At the BLYP level, α-Bi2O5Se in Aem2 shows a unit cell dimension a of 11.999 Å, a unit-cell edge length b of 17.090 Å and a lattice parameter c of 5.647 Å. As measured, it has a = 11.425, b = 16.244, c = 5.487 Å (293 K, diffraction, on the paper's own axes).